First-principles data

1. tetragonal KGaSe₂ [No. 140]: PET-MAD-S 1.6 (machine-learned potential) polycrystalline shear modulus in the Voigt-Reuss-Hill approximation 18.28 GPa, Young's modulus E in the Hill approximation 44.59 GPa, elastic stiffness constant C11 46.87 GPa, elastic stiffness constant C12 14.86 GPa, elastic stiffness constant C13 8.00 GPa, elastic stiffness constant C33 88.85 GPa
2. chalcopyrite beryllium silicon nitride [No. 122], +1% biaxial strain in the (110) plane: r²SCAN (remark: without LO-TO splitting) top zone-centre optical mode 888 cm⁻¹
3. orthorhombic Na₄Cu₂PSb [No. 38]: HSE calculated electronic band gap 1.22 eV
4. ScHf3Ta2 [P-62m]: rev-vdW-DF2 density of states within about 0.2 eV of the Fermi energy 1.218 states/eV per atom
5. Rb2PtF4Cl2 [I4/mmm]: r²SCAN mass per unit volume 4.603 g/cc, average nearest-neighbor distance 2.303 Å, lattice constant a 6.714 Å, mean distance between the rubidium site and the 12 closest atoms 3.233 Å
6. rhombohedral CaMnF₆ [No. 148], -4.5% uniaxial strain along [0001], other dimensions held: HISS magnetic moment 0.38 μ_B/atom
7. hexagonal YbHgSn [No. 186], -2% biaxial strain in the (0001) plane: GGA-PBEsol energy difference ΔE with respect to the unstrained lattice 8.745 meV per atom, average in-plane stress (tensile positive) -2.915 GPa
8. cubic magnesium silicide [No. 225]: r2SCAN+D3(BJ) calculated minimum direct energy gap 2.488 eV [experiment: smallest direct gap = 2.17 eV (roughly, at 77 K, by reflectivity)]
9. triclinic PdAuCuIn [No. 2]: GGA-PBEsol cell volume per atom 15.7 A^3/atom
10. hexagonal LaCuO₂ [No. 194]: GGA-PBEsol cell volume per atom 17.7 A^3/atom [experiment: LaCuO2 (R-3m): volume = 18.10 Å³/atom (diffraction)]
11. Zn2SnSiAs4 [I-42m], +1.6% biaxial strain in the (001) plane: HSE calculated electronic band gap 0.63 eV
12. trigonal TiSn₃SSe₇ [No. 156]: rVV10 formation energy -0.49 eV/atom
13. monoclinic Li₂ZnGeS₂Se₂ [No. 5]: optB88-vdW formation energy -0.93 eV/atom
14. Mg2PbSnS4 [P2/m]: PET-MAD-S 1.6 (machine-learned potential) lowest zone-center optical phonon frequency (negative if imaginary) 32.38 cm⁻¹
15. rhombohedral Sr₂CuGa [No. 160]: HSE formation energy -0.24 eV/atom
16. Mg2GeO4 [Cmc21]: GGA-PBEsol static k value 19.8
17. orthorhombic Rh₅Pb₃ [No. 65]: optB88-vdW density of states within about 0.2 eV of the Fermi energy 0.632 states/eV per atom
18. tetragonal Zn₂SSe [No. 115]: Stillinger-Weber (force field) (remark: without LO-TO splitting) top zone-centre optical mode 452 cm⁻¹
19. InH3 [Immm]: DFT-LDA density of states within about 0.2 eV of the Fermi energy 0.210 states/eV per atom, mean Fermi velocity ⟨vF⟩ 5.254 10⁵ m/s
20. BaCaGeBi [Pmmm]: GGA-PBEsol cell volume per atom 30.1 A^3/atom
21. cubic Laves phase NbCo₂, +1% uniaxial strain along [111]: r2SCAN+SOC density of states within about 0.2 eV of the Fermi energy 1.484 states/eV per atom, energy difference ΔE with respect to the unstrained lattice 1.381 meV per atom, uniaxial stress (tension positive) 3.471 GPa
22. ilmenite-type zinc metastannate [No. 148], +3.6% uniaxial strain along [0001]: r2SCAN+rVV10 cell volume per atom 11.5 A^3/atom
23. Pt2Au3 [R-3m], +2% biaxial strain in the (0001) plane, other dimensions held: OFR2 density of states within about 0.2 eV of the Fermi energy 0.481 states/eV per atom, energy difference ΔE with respect to the unstrained lattice 17.64 meV per atom, average in-plane stress (tensile positive) 8.093 GPa
24. tetragonal In₃GaAl₂Sb₆ [No. 115]: HSE calculated minimum direct energy gap 0.888 eV